formula  symmetry  system  method  average volume per atom [Å3/atom]  measured
InTi₂Hf₃  Cmmm, #65  -  r2SCAN  20.4  -
In₄CuAu  P4/mmm, #123  -  LDA  21.0  -
TiWC₂  Amm2, #38  -  r2SCAN  10.6  -
Cd₃Zn₃SeTe₅  P3m1, #156  -  vdW-DF2  34.8  -
Si₅C  P6̄m2, #187  under uniaxial strain of -3% in the [11̄00] direction  HSE06  16.3  -
Ga₄Pb₃SrO₁₀  P1, #1  -  SevenNet-0 (machine-learned potential)  14.1  -
Ti2MoGa  Fm-3m  -  PBEsol  15.2  -
Co₃IrGeSi₃  R3, #146  -  PBEsol  11.6  -
LuIr  P63/mmc  -  PBEsol  21.1  LuIr (Pm-3m): volume 18.50 Å³/atom (diffraction)
SnCd₂Pb₄Te₇  R3m, #160  -  r2SCAN  32.5  -
AuNbTi₂  P4/mmm, #123  -  r2SCAN  17.0  -
PtSiGe  Pmn2₁, #31  -  MACE-MPA-0 (machine-learned potential)  17.1  -
ZnAu₂Pt  P4/mmm, #123  -  PBEsol  15.6  -
Sc₆Ni₃RhCo₂  Immm, #71  -  HSE06  15.6  -
CoFeLa₂O₆  R3̄, #148  -  PBEsol  11.2  -
Sc₂KF₇  Cmmm, #65  -  PBEsol  13.9  -